formula; space group; case; functional; remark; result; experimental value
Nb₆InGa; No. 200; -; DFT-HSE06; doubtful: the cell's symmetry or starting geometry may have kept it from a lower structure; density of states within about 0.2 eV of the Fermi level 0.992 states/eV per atom; -
ZnTiO₃; No. 148; R3̄ configuration, 38% heteroatomic pairs; DFT-HSE06; -; calculated band gap 4.09 eV; ZnTiO3 (cubic): optical gap 3.36 eV (direct Tauc plot, phase assigned within multiphase powder, diffuse reflectance Tauc plot)
potarite (PdHg); No. 123; shear strain of +4.5% between the [100] and [001] directions; DFT-PBEsol; -; lowest optical phonon at the zone centre (negative if imaginary) 118.2 cm⁻¹; -
MnAlGe; No. 107; -; PBEsol+SOC; -; calculated band gap 0.32 eV; MnAlGe (P4/nmm): band gap 0 eV (metallic, no gap)
Mn₂Li₅Ga; No. 55; -; PBEsol+DMFT; doubtful: the cells may differ in a second way, such as a distortion that only some of them made, so their differences needn't come from the stated change; "largest lasting moment of a d shell in the paramagnet 3.593 μB; largest instantaneous moment of a d shell 3.695 μB"; -
TiW₄; No. 87; -; RPA@r²SCAN; -; formation energy -0.04 eV/atom; -
KLiZn3O4; Cm; -; MACE-MPA-0+D3(BJ) (machine-learned potential); -; formation energy -1.67 eV/atom; -
Hf₄Fe₃Co; No. 123; -; DFT-PBEsol; -; bulk modulus 181 GPa; -
Cu₂CdGeSe₂Te₂; No. 1; P1 configuration, 67% heteroatomic pairs; PET-MAD-S 1.6 (machine-learned potential); -; energy relative to the C2 order 16.86 meV/atom; -
TiRuRhB; No. 216; -; DFT-r2SCAN; -; bulk modulus 265 GPa; -
NaCuI₆; No. 2; at the lattice parameters of NaAuI₆; DFT-HSE06; -; "mean distance to the nearest neighbour 2.676 Å; mean distance from the Cu site to its 4 nearest neighbours 2.554 Å"; -
thiourea (CH4N2S); Pnma; at 4.5 GPa; r²SCAN+D3(BJ); -; "lattice constant a 6.602 Å; lattice constant b 7.916 Å; lattice constant c 5.243 Å; density 1.845 g/cm³; mean distance to the nearest neighbour 1.140 Å; shortest distance from N to its first shell of neighbours 1.012 Å"; CH4N2S (Pnma): a = 7.657, b = 8.588, c = 5.485 Å (diffraction, on the paper's own axes)
Zr₃TiNb₂Ge₄; No. 38; -; DFT-r2SCAN; -; longest distance from Zr to its first shell of neighbours 2.863 Å; -
Cd₂SSe; No. 123; -; AM05; -; formation energy -0.44 eV/atom; -
Ge₄Zn₂O₄Br₃Cl; No. 1; P = 2 GPa; GW (G0W0 from HSE06); -; calculated band gap 3.67 eV; -
LaKF₄; No. 123; -; DFT-PBEsol; -; formation energy -3.75 eV/atom; -
K₂PdS₂; No. 36; -; DFT-PBEsol; doubtful; hole mass (harmonic mean over directions) 1.454 m_e; -
K₂AuCuTe₂; No. 12; -; PBE0-1/3; -; calculated band gap 3.25 eV; -
Mg₃PdGa₂Al₃; No. 189; -; DFT-HSE06; without LO-TO splitting; highest zone-center phonon 289 cm-1; -
SbAlPAs; No. 8; -; MACE-MPA-0 (machine-learned potential); -; lowest optical phonon at the zone centre (negative if imaginary) 17.76 cm⁻¹; -
Hf₂PdN; No. 63; under uniaxial strain of +1% in the [100] direction; DFT-r2SCAN; -; "density of states within about 0.2 eV of the Fermi level 0.594 states/eV per atom; energy relative to the unstrained cell 0.992 meV/atom; uniaxial stress, positive in tension 2.274 GPa"; -
HfFe₆Ge₄Si₂; No. 191; -; PET-OMat-S (machine-learned potential); without LO-TO splitting; highest zone-center phonon 420 cm-1; -
Cu₃Mo₁₃; No. 38; shear strain of +2.25% between the [100] and [001] directions; DFT-r2SCAN; -; "mean distance to the nearest neighbour 2.627 Å; shortest distance from Mo to its first shell of neighbours 2.640 Å; longest distance from Mo to its first shell of neighbours 3.177 Å"; -
NaLi₂Rh₃S₆; No. 148; -; DFT-PBEsol; -; electron effective mass 0.38 m_e; -